Simulation summary

DFT-PBEsol run on YInN2 (R-3m, rhombohedral) (remark: doubtful: it includes the strain energy of another functional's geometry) finished: heat of formation = -0.88 eV atom⁻¹
PBE+D3(BJ) run on NiOsCl6 (C2, monoclinic) finished: heat of formation = -0.59 eV atom⁻¹
DFT-PBE run on Al2PSb (P-4m2) finished: heat of formation = -0.32 eV atom⁻¹
LAK run on HfRu2VO8 (P-4m2, tetragonal) (remark: doubtful: it includes the strain energy of another functional's geometry) finished: heat of formation = -2.14 eV atom⁻¹
MACE-MPA-0 (machine-learned potential) run on EuMg2Sb2 (P-3m1, trigonal) finished: heat of formation = -0.75 eV atom⁻¹
LAK run on IrNi3GeSi3 (Pm, monoclinic) (remark: doubtful: it includes the strain energy of another functional's geometry) finished: heat of formation = -0.37 eV atom⁻¹
DFT-r2SCAN run on Pd2CoNiO4 (C2/m, monoclinic) (remark: doubtful: it includes the strain energy of another functional's geometry) finished: heat of formation = -0.98 eV atom⁻¹
rev-vdW-DF2 run on Tl4C2Ge (R3m, rhombohedral) finished: heat of formation = 1.20 eV atom⁻¹
DFT-PBE run on ordered HgS0.8Se0.2 (R3m, rhombohedral) finished: heat of formation = -0.14 eV atom⁻¹
r²SCAN+D3(BJ) run on germanium carbide (P63/mmc, hexagonal) finished: heat of formation = 0.82 eV atom⁻¹
DFT-PBEsol run on ordered GaTe0.5S0.5 (Ima2, orthorhombic) (remark: doubtful: it includes the strain energy of another functional's geometry) finished: heat of formation = -0.31 eV atom⁻¹
DFT-PBE run on Li2HfWO6 (R3, rhombohedral) finished: heat of formation = -2.60 eV atom⁻¹
PET-OMAD-S (machine-learned potential) run on HfSc3 (P-6m2, hexagonal) finished: heat of formation = 0.00 eV atom⁻¹
PW91 run on Au3Cu5In8 (P-3m1, trigonal) (remark: doubtful: it includes the strain energy of another functional's geometry) finished: heat of formation = -0.06 eV atom⁻¹
DFT-PBE run on V3Te4 (P63/m, hexagonal) finished: heat of formation = -0.30 eV atom⁻¹
DFT-PBE run on YSc2N3 (P21/m, monoclinic) finished: heat of formation = -1.88 eV atom⁻¹
DFT-PBE run on GaPb (R-3m, rhombohedral) finished: heat of formation = 0.10 eV atom⁻¹
DFT-PBE run on MnP-type palladium monogermanide (Pnma, orthorhombic) finished: heat of formation = -0.41 eV atom⁻¹
PET-OMat-S (machine-learned potential) run on In5P3As2 (R3m) finished: heat of formation = -0.23 eV atom⁻¹
DFT-PBE run on MnNiP (P-62m) finished: heat of formation = -0.56 eV atom⁻¹
DFT-PBE run on Y12Cr6In (R-3, rhombohedral) finished: heat of formation = 0.19 eV atom⁻¹
PET-OMat-S (machine-learned potential) run on Fe4Co3Ni (I4/mmm) finished: heat of formation = -0.02 eV atom⁻¹
WC run on disodium disulfide (P63/mmc, hexagonal) finished: heat of formation = -0.32 eV atom⁻¹; vs experimental value: NaS (P-62m): formation enthalpy = -48.1 kcal/mol (298 K)
MACE-MPA-0 (machine-learned potential) run on B2 TiCu (Pm-3m), started as P4/mmm finished: heat of formation = -0.05 eV atom⁻¹; vs experimental value: TiCu (P4/nmm): formation enthalpy = -22.25 kJ/mol (calorimetry)